Computed values

We ran r2SCAN on Co5Cu (space group P-6m2) and found that its DOS near EF (about ±0.2 eV) is 0.800 states/eV per atom, its DOS spin polarization near EF is -66.97 % and its maximum local spin moment is 1.885 Bohr magnetons.

When ScRh4In3 (space group R-3m) is calculated with r2SCAN, the bulk modulus is 168 GPa.

We ran PET-OMat-S+D3(BJ) (machine-learned potential) on C₆H₂F₄ (space group P2₁/c) (at a pressure of 4 GPa) (remark: without LO-TO splitting) and found that its top zone-centre optical mode is 3256 cm^-1.

When Co₆W₇ (space group R3̄m) ((101̄0) in-plane biaxial strain of +1.2%) is calculated with r2SCAN, the DOS near EF (about ±0.4 eV) is 0.829 states/eV per atom, the energy difference ΔE with respect to the unstrained lattice is 5.491 meV/atom and the average in-plane normal stress (+ tensile, − compressive) is 5.827 GPa.

When In2Al5P5Sb2 (space group R3m) (+3% uniaxial strain along [11-20]) is calculated with PBEsol, the volume per atom is 24.5 Å3/atom.

When RhSn2 (space group Cmce) is calculated with PET-MAD-S 1.6 (machine-learned potential), the volume per atom is 20.4 Å3/atom. Experiment gives RhSn2 (I4/mcm) a volume of 19.37 Å³/atom (diffraction).

We ran MACE-MPA-0 (machine-learned potential) on Al₄Cu₃Pt (space group Im3̄m) and found that its C11 is 127.1 GPa, its C12 is 142.7 GPa and its C44 is 67.90 GPa.

When Pt₃Co₃MoTi (space group P4̄m2) is calculated with PBEsol, the net magnetic moment μ is 0.35 μB per atom.

When InRh₂Nb₂Sb (space group I4̄2d) is calculated with r2SCAN, the Debye characteristic temperature from elastic data is 340.6 K.

We ran SCAN on InBN₂ (space group R3m) (in the GaBN₂ lattice) and found that its theoretical electronic band gap is 1.91 eV.

We ran r2SCAN+D4 on CH6N4O4 (space group P21/c) (at 2 GPa) and found that its volume per atom is 8.0 Å3/atom. Measurements on CH6N4O4 (P21/c) at ambient pressure find a volume of 9.09 Å³/atom (296 K, diffraction).

We ran GFN1-xTB (tight binding) on GaAl₅NP₃As₂ (space group Pm) and found that its volume per atom is 20.0 Å3/atom.